DFT results

Within PBE+U, GdNi12B6 (R-3m) is found to have a formation energy of -0.39 eV atom⁻¹. Within LAK, TiTaNb2 (Pmmm) (remark: doubtful: it includes the strain energy of another functional's geometry) is found to have a formation energy of 0.12 eV atom⁻¹. Zn4Te3S (Cm) was studied in AM05 (remark: doubtful: it includes the strain energy of another functional's geometry), where its formation energy equals -0.45 eV atom⁻¹. Within MACE-MPA-0+D3(BJ) (machine-learned potential), YTaO4 (yttrium orthotantalate) (I-4m2) is found to have a formation energy of -3.39 eV atom⁻¹. Experiment gives YTaO4 (M' monoclinic, P2/c) a formation enthalpy of -2067 kJ/mol (powder, 298 K, oxide melt solution calorimetry with literature oxide enthalpies). CdAc4HgGe2 (R-3m) was studied in optB86b-vdW (remark: doubtful: it includes the strain energy of another functional's geometry), where its formation energy equals -0.51 eV atom⁻¹. Ca2ScNbO6 (P4/mmm) was studied in r2SCAN+rVV10 (remark: doubtful: it includes the strain energy of another functional's geometry), where its formation energy equals -3.27 eV atom⁻¹. Within GGA-PBEsol, MoW3Si8 (C2/m) (remark: doubtful: it includes the strain energy of another functional's geometry) is found to have a formation energy of -0.48 eV atom⁻¹. BaCaF2I2 (R3m) was studied in GGA-PBE (remark: doubtful: it includes the strain energy of another functional's geometry), where its formation energy equals -2.75 eV atom⁻¹. FeCoPd2 (Fm-3m) was studied in GGA-PBEsol, where its formation energy equals 0.15 eV atom⁻¹. Within WC, T2-Ta5B2Si (remark: doubtful: it includes the strain energy of another functional's geometry) is found to have a formation energy of -0.70 eV atom⁻¹. NaLaSi4 (Pmmm) was studied in GGA-PBE, where its formation energy equals -0.20 eV atom⁻¹. Within rev-vdW-DF2, ScNbN2I2 (P-6m2) is found to have a formation energy of -0.66 eV atom⁻¹. L12 Cu3Au was studied in PET-OMat-S (machine-learned potential), where its formation energy equals -0.05 eV atom⁻¹. When it is measured, the formation enthalpy is -29 kJ/mol (320 K). Within GGA-PBE, SnTiSe4 (P-3m1) (remark: doubtful: it includes the strain energy of another functional's geometry) is found to have a formation energy of -0.68 eV atom⁻¹. SnW2MoS8 (P3m1) was studied in PBE+D3(BJ), where its formation energy equals -0.72 eV atom⁻¹. Within GGA-PBE, LaBiGa2O6 (I-42m) is found to have a formation energy of -2.01 eV atom⁻¹.